DFT results

| Crystal | Symmetry | System | Method | Result | observed |
|---|---|---|---|---|---|
| hexagonal CuScSi | P6̄2m | - | DFT-PBEsol | density of electronic states g(E) within roughly 0.2 eV on either side of the Fermi level 0.200 states/eV per atom | - |
| hexagonal HfMoN₂(112̄0) surface | P6̄m2 | film 7.3 angstroms in thickness | DFT-PBE | work function 4.09 eV | - |
| rock-salt MgS(001) surface | - | film 15.5 angstroms in thickness | DFT-PBEsol | EA 2.72 eV | - |
| hexagonal Ru₃Si₂VZr₃ | P6̄2m | - | DFT-PBE | atomic volume 16.3 Å³ per atom | - |
| 1T-Se₂Ti | - | - | DFT (LDA) | atomic volume 19.8 Å³ per atom | volume = 21.80 Å³/atom (diffraction) |
| rhombohedral NaNbO₃ | R3c | - | DFT-PBEsol | a 5.489 Å; lattice constant c 13.70 Å; D_calc 4.568 g/cm3; average nearest-neighbour interatomic distance 1.998 Å; mean interatomic distance between niobium and its 6 nearest neighbouring atoms 1.992 Å | a = 5.486, c = 13.73 Å (84 K, diffraction); NaNbO3 (lueshite, Pbcm): density = 4.44 g/cm³ |
| monoclinic AlGaO₃ | - | - | HSE06@PBE | calculated band gap 5.16 eV | AlGaO3 (alloy, R-3c): band gap = 6.45 eV (film, XPS energy-loss onset) |
| TiMoC | P3m1 | (11-20) surface, 4.5 Å film | PET-OMat-S (machine-learned potential) | E_surf 2.95 J/m2 | - |